crystal & space group & system & functional & remark & result & experimental value \\
\hline
InHBr & C2/m & (001) surface plane, 13.4 Å thick layer & HSE03 & - & CBM depth below vacuum 2.71 eV & - \\
Zn$_4$STe$_3$ & P1 & neutral Te vacancy (VTe) (site 2 of 3), periodic cell with 32 atoms & r²SCAN & - & average outward displacement of the defect's nearest neighbors -0.332 angstrom; maximum host-atom displacement Δr$_{max}$ 0.784 angstrom & - \\
AlSb & P6$_3$/mmc & - & OFR2 & - & volume per atom 23.1 Å3/atom & AlSb (F-43m): volume = 28.86 Å³/atom (diffraction) \\
NaKC$_2$ & Pnma & (010) surface plane, 13.6 Å thick layer & N12-SX & - & calculated E$_g$ (direct) 4.419 eV & - \\
Au$_4$LaBa & - & (11$\bar{2}$0)-cut slab, thickness ≈ 7 Å, indices referred to the ordered cell, Cu substituted for the outermost Au & HSE06 & - & electronic density of states near the Fermi level (within about 0.2 eV) 0.466 states/eV per atom & - \\
Hg$_5$S$_2$Te$_3$ & I$\bar{4}$m2 & (100) surface plane, 6.7 Å thick layer & PBEsol & doubtful: the cell's symmetry or starting geometry may have kept it from a lower structure & ionization potential (IP) 4.88 eV & - \\
MoV$_2$Nb$_8$ & C2/m & (110) surface plane, 8.7 Å thick layer & vdW-DF3-opt2 & doubtful: it includes the strain energy of another functional's geometry & γ$_{surf}$ 2.69 J/m2 & - \\
AlZnMg$_3$ & C2/m & (110) surface plane, 8.4 Å thick layer & HISS & - & calculated energy band gap 0.00 eV & - \\